First-principles data

We ran MACE-MPA-0 (machine-learned potential) on ZrMoCN (space group P3m1) and found that its E_f is -0.51 eV atom⁻¹.
When NbAlN2 (space group P-3m1) (+1.2% biaxial strain in the (0001) plane) is calculated with DFT (PBEsol) (remark: doubtful), the mean Fermi velocity ⟨v_F⟩ is 4.367 10⁵ m/s.
We ran DFT (PBEsol) on rhombohedral CdMnSeTe (space group R3m, #160) (under uniaxial strain of -1% in the [0001] direction) (remark: not the ground state) and found that its V/N is 28.9 Å^3/atom.
When Ba2CaWO6 (space group I4/m) (-4.5% biaxial strain in the (110) plane) is calculated with vdW-DF, the V/N is 14.8 Å^3/atom. In experiments on unstrained Ba2CaWO6 (I4/m), the volume is 14.81 Å³/atom (diffraction).
When monoclinic GaInN2 (space group Cm, #8) is calculated with HSE06@PBE, the calculated minimum vertical band gap is 1.663 eV. Measurements on In0.5Ga0.5N (alloy, wurtzite, P63mc) find a band gap of 1.75 eV (film, 295 K, optical absorption).
We ran GFN1-xTB (tight binding) on orthorhombic Mo2S8VW (space group Pmm2, #25) (-2.25% biaxial strain parallel to (100)) and found that its V/N is 16.1 Å^3/atom.
We ran rev-vdW-DF2 on PtS (space group P42/mmc) (+3% biaxial strain in the (100) plane) (remark: without LO-TO splitting) and found that its top zone-centre optical mode is 428 1/cm.
We ran DFT (PBE) on rhombohedral HfO6PbTi2 (space group R32, #155) and found that its mass per unit volume is 7.929 g cm⁻³, its mean nearest-neighbor separation is 2.035 angstrom, its a-axis lattice constant is 5.630 angstrom, its lattice constant c is 13.21 angstrom and its mean Pb-site bond distance (CN = 3) is 2.440 angstrom.